{"formula": "cubic Sr₂HfGeO₆", "sg": "Fm-3m, No. 225", "xc": "PBE+U", "remark": "doubtful", "directionally averaged hole effective mass (harmonic mean) [m₀]": 1.152}
{"formula": "Te-I", "case": "biaxial ε∥ = +2%, (0001) plane", "xc": "PET-MAD-S 1.6+D3(BJ) (machine-learned potential)", "elastic strain energy [meV/atom]": 1.894, "average in-plane normal stress (+ tensile, − compressive) [GPa]": 0.408}
{"formula": "monoclinic Hf₂Ti₅N₇", "sg": "C2/m, No. 12", "case": "C2/m site ordering, fraction of unlike pairs = 52%", "xc": "PET-OMat-S (machine-learned potential)", "ΔEf [eV/atom]": -1.78}
{"formula": "bcc Pd", "xc": "MACE-MPA-0 (machine-learned potential)", "atomic volume [Å3/atom]": 15.8, "expt.": "Pd (Fm-3m): volume 14.71 Å³/atom (diffraction)"}
{"formula": "trigonal Mg₃PSb", "sg": "P3m1, No. 156", "case": "P = 2 GPa", "xc": "PBE0@PBE", "remark": "doubtful: the k-points may have missed a band edge, or a crossing of bands", "calculated bandgap energy [eV]": 1.87}
{"formula": "orthorhombic W₂ReO₉", "sg": "Cmmm, No. 65", "case": "+1.5% axial strain along [100] at fixed cross-section", "xc": "DFT-PBE", "⟨dNN⟩ [Å]": 1.909, "shortest Re nearest-neighbour distance [Å]": 1.903, "distance from Re to its farthest first-shell neighbor [Å]": 1.910}
{"formula": "cubic SnSrTiZrO₆", "sg": "F-43m, No. 216", "xc": "DFT-r2SCAN", "remark": "doubtful: it includes the strain energy of another functional's geometry", "ΔEf [eV/atom]": -3.00}
{"formula": "TiSiC2", "sg": "P3m1", "case": "P3m1 order with 12% unlike pairs", "xc": "revPBE", "remark": "doubtful: it includes the strain energy of another functional's geometry", "ΔEf [eV/atom]": -0.17}